Calculated properties

Formula	Case	Theory	Remark	Highest Γ-point phonon frequency [cm^-1]	expt.
CdI2-type SiS₂	ε_[112̄0] = -0.5%, uniaxial	rev-vdW-DF2	without LO-TO splitting	561	unstrained SiS2 (bulk chain structure of edge-sharing tetrahedra, Ibam): highest zone-centre phonon 630 cm⁻¹ (Raman)